Compound; Space group; System; lab value; Functional; Remark; Result
MoTa2Ti; Pm-3m; -; -; r²SCAN; -; "ρ_calc 12.26 g cm⁻³; avg. NN distance rNN 2.777 Å; lattice parameter a 6.494 Å"
tin monosulfide (SnS); Imm2; -; SnS (orthorhombic, Pnma): density 5.2 g/cm³; rev-vdW-DF2; -; "ρ_calc 4.695 g cm⁻³; avg. NN distance rNN 2.610 Å; lattice parameter a 4.087 Å; lattice parameter b 12.68 Å; c lattice constant 4.117 Å; Sn-site bond length averaged over the 3 nearest neighbours 2.753 Å"
Ni2RuSi5Ti2; I4mm; I4mm order with 56% unlike pairs; -; r²SCAN; -; "ρ_calc 5.950 g cm⁻³; avg. NN distance rNN 2.478 Å; lattice parameter a 3.867 Å; c lattice constant 33.94 Å"
Co9ZnGa2; P4/mmm; -; -; PBEsol; -; "ρ_calc 9.117 g cm⁻³; avg. NN distance rNN 2.501 Å; lattice parameter a 3.549 Å; c lattice constant 10.63 Å; Co-site bond length averaged over the 12 nearest neighbours 2.508 Å"
Ga2GeMgN4; Pmm2; -; -; HSE06; -; "ρ_calc 5.237 g cm⁻³; avg. NN distance rNN 1.880 Å"
Bi3Mn4; C2/m; -; -; PBEsol; -; "ρ_calc 10.23 g cm⁻³; avg. NN distance rNN 2.654 Å; lattice parameter a 13.39 Å; lattice parameter b 4.054 Å; c lattice constant 10.56 Å; lattice angle β of the conventional cell 106.5 deg"
SC16 gallium arsenide; -; +1.6% biaxial strain in the (001) plane; unstrained GaAs (cubic, F-43m): density 5307 kg/m³ (single crystal); r²SCAN; -; "ρ_calc 5.564 g cm⁻³; avg. NN distance rNN 2.421 Å; shortest Ga–neighbor distance in the first coordination shell 2.421 Å; first-shell Ga bond distance (max.) 2.547 Å; (001) out-of-plane strain -0.819 %"
CaIn2; R-3m; -; -; r²SCAN; -; "ρ_calc 5.038 g cm⁻³; avg. NN distance rNN 3.110 Å; lattice parameter a 3.857 Å; c lattice constant 20.70 Å; In-site bond length averaged over the 7 nearest neighbours 3.257 Å"
Ga3N8Y5; C222; -; -; r²SCAN; -; "ρ_calc 6.129 g cm⁻³; avg. NN distance rNN 2.187 Å; lattice parameter a 6.782 Å; lattice parameter b 9.006 Å; c lattice constant 6.793 Å; Y-site bond length averaged over the 6 nearest neighbours 2.388 Å"
Pb3S2Sn3Te4; P4mm; -; -; r²SCAN; -; "ρ_calc 6.810 g cm⁻³; avg. NN distance rNN 2.955 Å; lattice parameter a 4.469 Å; c lattice constant 18.95 Å; mean radius of the first coordination shell around the tin site 3.145 Å"
1T-Sc2CCl2; P-3m1; -; a = 3.399, c = 8.858 Å (1T); rVV10; -; "ρ_calc 3.139 g cm⁻³; avg. NN distance rNN 2.449 Å; lattice parameter a 3.452 Å; c lattice constant 8.858 Å; Sc-site bond length averaged over the 6 nearest neighbours 2.475 Å"
F34Fe7Sn7; C2/m; -; -; HSE06; not the ground state; "ρ_calc 4.413 g cm⁻³; avg. NN distance rNN 1.995 Å; lattice parameter a 16.10 Å; lattice parameter b 11.43 Å; c lattice constant 7.807 Å; lattice angle β of the conventional cell 101.9 deg"
Ba3HfNb2O9; P-3m1; -; -; r²SCAN; -; "ρ_calc 7.281 g cm⁻³; avg. NN distance rNN 2.224 Å; lattice parameter a 5.829 Å; c lattice constant 7.134 Å; Hf-site bond length averaged over the 6 nearest neighbours 2.083 Å"
N4YZr3; P6_3/mmc; -; -; r²SCAN; -; "ρ_calc 6.902 g cm⁻³; avg. NN distance rNN 2.301 Å; lattice parameter a 3.277 Å; c lattice constant 21.65 Å; Zr-site bond length averaged over the 6 nearest neighbours 2.293 Å"
CdGa2O6Si; R3; -; -; r²SCAN; -; "ρ_calc 6.286 g cm⁻³; avg. NN distance rNN 1.869 Å; lattice parameter a 5.131 Å; c lattice constant 26.13 Å"
ordered Hg0.5Zn0.5SnSb2; Fmm2; -; -; r²SCAN; -; "ρ_calc 6.196 g cm⁻³; avg. NN distance rNN 2.711 Å"
ScAuSn; P63/mmc; -; -; r²SCAN; -; "ρ_calc 9.616 g cm⁻³; avg. NN distance rNN 2.889 Å; lattice parameter a 4.787 Å; c lattice constant 6.277 Å; shortest distance between gold and a neighbouring atom 2.764 Å"
Au2CdGeS3Se; Cm; -; -; HSE06; -; "ρ_calc 6.476 g cm⁻³; avg. NN distance rNN 2.324 Å; lattice parameter a 8.220 Å; lattice parameter b 7.952 Å; c lattice constant 7.126 Å; lattice angle β of the conventional cell 123.9 deg"
MnPPd5; P4/mmm; -; a = 3.899, c = 6.867 Å (tetragonal anti-CeCoIn5 type, 300 K, single-crystal XRD); PBEsol; -; "ρ_calc 10.12 g cm⁻³; avg. NN distance rNN 2.494 Å; lattice parameter a 3.878 Å; c lattice constant 6.745 Å; mean radius of the first coordination shell around the palladium site 2.611 Å"
otavite (cadmium carbonate); -; -; density 5.0265 g/cm³ (otavite, X-ray), a = 4.92, c = 16.295 Å (powder XRD); PBEsol; -; "ρ_calc 4.983 g cm⁻³; avg. NN distance rNN 1.495 Å; lattice parameter a 4.960 Å; c lattice constant 16.18 Å; Cd-site bond length averaged over the 6 nearest neighbours 2.296 Å"
Ge2Ni2Pt5Si2; P3m1; -; -; r²SCAN; -; "ρ_calc 12.80 g cm⁻³; avg. NN distance rNN 2.420 Å; lattice parameter a 3.890 Å; c lattice constant 12.81 Å; mean radius of the first coordination shell around the platinum site 2.813 Å"
Ge5NbSiTi2; C2; -; -; r²SCAN; -; "ρ_calc 6.858 g cm⁻³; avg. NN distance rNN 2.642 Å; lattice parameter a 4.904 Å; lattice parameter b 8.474 Å; c lattice constant 6.758 Å; lattice angle β of the conventional cell 90.05 deg"
AgHSeZn; R-3m; -; -; HSE06; -; "ρ_calc 6.081 g cm⁻³; avg. NN distance rNN 2.106 Å; lattice parameter a 3.860 Å; c lattice constant 32.16 Å; Ag-site bond length averaged over the 6 nearest neighbours 2.636 Å"
ordered MgS0.5Se0.25Te0.25; P3m1; -; -; r²SCAN; -; "ρ_calc 2.939 g cm⁻³; avg. NN distance rNN 2.512 Å; lattice parameter a 4.203 Å; c lattice constant 27.17 Å; Mg-site bond length averaged over the 4 nearest neighbours 2.571 Å"